PBEsol gives Ga2Mg3Rh [Immm] (+2% strain along the [100] axis, no transverse cell relaxation) (remark: without LO-TO splitting) a top zone-centre optical mode of 291 cm⁻¹.

r²SCAN gives L21 AlPd2Zr (+1% (001) biaxial strain) (remark: without LO-TO splitting) a top zone-centre optical mode of 251 cm⁻¹.

PET-OMat-S (machine-learned potential) gives AlGaNSb [P-4m2] (remark: without LO-TO splitting) a top zone-centre optical mode of 756 cm⁻¹.

r²SCAN predicts that Ga6AlAs7 [R3m] (remark: without LO-TO splitting) has a top zone-centre optical mode of 379 cm⁻¹.

HSE06+D3(BJ) predicts that Al2S3 (dialuminum trisulfide) [C2/m] (at the lattice parameters of Ga2S3) (remark: without LO-TO splitting) has a top zone-centre optical mode of 556 cm⁻¹.

r²SCAN gives Al4N3P [P3m1] (at 6 GPa) (remark: without LO-TO splitting) a top zone-centre optical mode of 806 cm⁻¹.

PET-MAD-S 1.6 (machine-learned potential) predicts that Al2BCu6 [Fm-3m] (remark: without LO-TO splitting) has a top zone-centre optical mode of 659 cm⁻¹.

PBEsol gives AuMnO2 [C2/m] (remark: not the ground state; without LO-TO splitting) a top zone-centre optical mode of 604 cm⁻¹.

MACE-MPA-0 (machine-learned potential) gives 27R-carborundum [R3m] (uniaxial strain ε = -1.5% along [1-100]) (remark: without LO-TO splitting) a top zone-centre optical mode of 875 cm⁻¹. In experiments on unstrained SiC (3-layer polytype, F-43m), the highest zone-centre phonon is 795 cm⁻¹ (Raman).

PET-OMat-S (machine-learned potential) gives spinel MgO4Ti2 (remark: without LO-TO splitting) a top zone-centre optical mode of 619 cm⁻¹.

SevenNet-l3i5 (machine-learned potential) predicts that ordered Hg0.25Zn0.75Se0.25Te0.75 [Pmm2] (+3.38% [100]/[010] shear strain) (remark: without LO-TO splitting) has a top zone-centre optical mode of 183 cm⁻¹.

r²SCAN+D3(BJ) predicts that TiGeSi2O8 [Immm] (+1.6% biaxial strain in the (001) plane, other dimensions held) (remark: without LO-TO splitting) has a top zone-centre optical mode of 893 cm⁻¹.

HSE06+D3(BJ) predicts that In2HfN2 [R-3m] (remark: without LO-TO splitting) has a top zone-centre optical mode of 611 cm⁻¹.

HSE06 predicts that B2FeRuSr [I-4m2] (remark: without LO-TO splitting) has a top zone-centre optical mode of 598 cm⁻¹.

r²SCAN gives β-molybdenum monoboride [Cmcm] (remark: without LO-TO splitting) a top zone-centre optical mode of 697 cm⁻¹.

r²SCAN gives alpha-elemental boron [R-3m] (at 7.5 GPa) (remark: without LO-TO splitting) a top zone-centre optical mode of 1235 cm⁻¹.